{"compound": "Zr5NbC6 (010)", "space_group": "#12", "system": "14.7 Å thick layer", "method": "DFT-PBEsol", "density of states within about 0.2 eV of the Fermi level [states/eV per atom]": 0.297}
{"compound": "MnAgIn2Te4", "space_group": "I-42m", "method": "DFT-HSE06", "largest spin moment on one atom [μB]": 4.412}
{"compound": "Sc4ZrZn (110)", "space_group": "#123", "system": "9.1 Å thick layer", "method": "r2SCAN+D3(BJ)-ATM", "surface energy [J/m²]": 1.43}
{"compound": "ZrPd2Si2", "space_group": "Cmc21", "method": "rev-vdW-DF2", "density of states within about 0.4 eV of the Fermi level [states/eV per atom]": 0.407}
{"compound": "silicon monophosphide", "space_group": "#166", "experiment": "SiP (Cmc21): band gap = 1.71 eV", "method": "DFT (LDA)", "calculated smallest direct gap [eV]": 1.967}
{"compound": "WTiO4 (100)", "space_group": "#18", "system": "11.6 Å thick layer", "method": "SevenNet-l3i5 (machine-learned potential)", "surface energy [J/m²]": 1.21}
{"compound": "Y2CoNi4Ge3", "space_group": "#115", "method": "BEEF-vdW", "density of states within about 0.4 eV of the Fermi level [states/eV per atom]": 0.805, "spin polarisation near the Fermi level [%]": -19.58, "largest spin moment on one atom [μB]": 1.655}
{"compound": "SrCo2Ga2", "space_group": "#139", "method": "HSE03", "density of states within about 0.4 eV of the Fermi level [states/eV per atom]": 0.344}
{"compound": "beta-niobium hemicarbide", "method": "DFT-PBEsol", "density of states within about 0.4 eV of the Fermi level [states/eV per atom]": 0.486}
{"compound": "NiS2", "space_group": "P21/c", "system": "sheet, 2 layers", "method": "DFT-HSE06", "electron affinity [eV]": 4.00}
{"compound": "BaLaTe2 (10-10)", "space_group": "#166", "system": "8.0 Å thick layer", "method": "DFT-HSE06", "work function [eV]": 3.04}
{"compound": "VCrRu2", "space_group": "P4/mmm", "method": "optB88-vdW+SOC", "net magnetic moment [μB per atom]": 0.64}
{"compound": "BaSbAs (11-20)", "space_group": "#156", "system": "14.4 Å thick layer", "method": "DFT-r2SCAN", "surface energy [J/m²]": 0.20}
{"compound": "KInIBr2", "space_group": "#1", "method": "DFT (LDA)", "hole mass (harmonic mean over directions) [m_e]": 0.766}
{"compound": "Mo2STe3", "space_group": "P-6m2", "system": "Fe substituting for Mo (site 1 of 3), 1 in 12", "method": "rVV10", "remark": "doubtful", "net spin moment of the cell [μB]": 2.038}
{"compound": "AgMnInTe3", "space_group": "#1", "system": "Se_Te (next to 1 Ag, 1 In and 2 Mn), on 1 of 18 sublattice sites", "method": "PBEsol+DMFT", "largest lasting moment of a d shell in the paramagnet [μB]": 4.804, "largest instantaneous moment of a d shell [μB]": 4.825}
{"compound": "SrHOBr (010)", "space_group": "#12", "system": "6.4 Å thick layer", "method": "MACE-MPA-0+D3(BJ) (machine-learned potential)", "surface energy [J/m²]": 0.57}
{"compound": "Ta2WN3 (11-20)", "space_group": "#187", "system": "8.7 Å thick layer", "method": "DFT-HSE06", "calculated band gap [eV]": 0.00}
{"compound": "Co3Cu4", "space_group": "#146", "method": "DFT-PBEsol", "net magnetic moment [μB per atom]": 0.65}
{"compound": "Ti5W", "space_group": "#65", "method": "DFT (LDA)", "formation energy [eV per atom]": 0.02}
{"compound": "ordered W0.5Mo0.5Te2", "space_group": "#35", "system": "2D slab, 1-layer-thick film", "method": "DFT-r2SCAN", "hole mass (harmonic mean over directions) [m_e]": 0.497}
{"compound": "HfTi2GeO8", "space_group": "Pm", "method": "DFT-r2SCAN", "calculated widest gap near the Fermi level [eV]": 3.345, "calculated gap between filled and empty levels [eV]": 3.345}
{"compound": "Cd3HgSe2Te2", "space_group": "#38", "system": "As_Te, on 1 of 8 sublattice sites", "method": "DFT-HSE06", "remark": "doubtful: it includes the strain energy of another functional's geometry", "substitution energy [eV]": 1.77}
{"compound": "B2 RhZn (110)", "system": "14.7 Å thick layer", "method": "DFT-r2SCAN", "remark": "doubtful: the k-mesh, or the interpolation on it, may be too coarse", "density of states within about 0.2 eV of the Fermi level [states/eV per atom]": 0.650}
{"compound": "Pb5S2SeTe2", "space_group": "Imm2", "method": "revTPSS", "hole mass (harmonic mean over directions) [m_e]": 0.135}
{"compound": "beta-KP2SbSe6", "system": "neutral Se_Sb, 40-atom supercell, elemental reference states", "method": "DFT (LDA)", "remark": "doubtful: it includes the strain energy of another functional's geometry", "formation energy [eV]": 1.90}
{"compound": "V3Cr2", "space_group": "#139", "method": "DFT-HSE06", "remark": "doubtful: it includes the strain energy of another functional's geometry", "formation energy [eV per atom]": 0.32}
{"compound": "WCrB2", "space_group": "#109", "method": "MGGAC", "calculated band gap [eV]": 0.00}
{"compound": "AgInSn3 (100)", "space_group": "#12", "system": "9.2 Å thick layer", "method": "DFT-HSE06", "remark": "doubtful", "density of states within about 0.2 eV of the Fermi level [states/eV per atom]": 0.324}
{"compound": "Ba2Ca2SbBiS", "space_group": "I4mm", "system": "(100) surface, 13.0 Å film", "method": "r2SCAN+SOC", "surface energy [J/m²]": 0.65}
{"compound": "Fr2PdSe2", "space_group": "#71", "system": "P_Se, on 1 of 14 sublattice sites", "method": "MN15", "calculated widest gap near the Fermi level [eV]": 2.636, "calculated gap between filled and empty levels [eV]": 2.636, "net spin moment of the cell [μB]": 1, "largest spin moment on one atom [μB]": 0.338}
{"compound": "Ca3Ag2Zn (110)", "space_group": "#123", "system": "7.7 Å thick layer", "method": "DFT-r2SCAN", "density of states within about 0.2 eV of the Fermi level [states/eV per atom]": 0.715}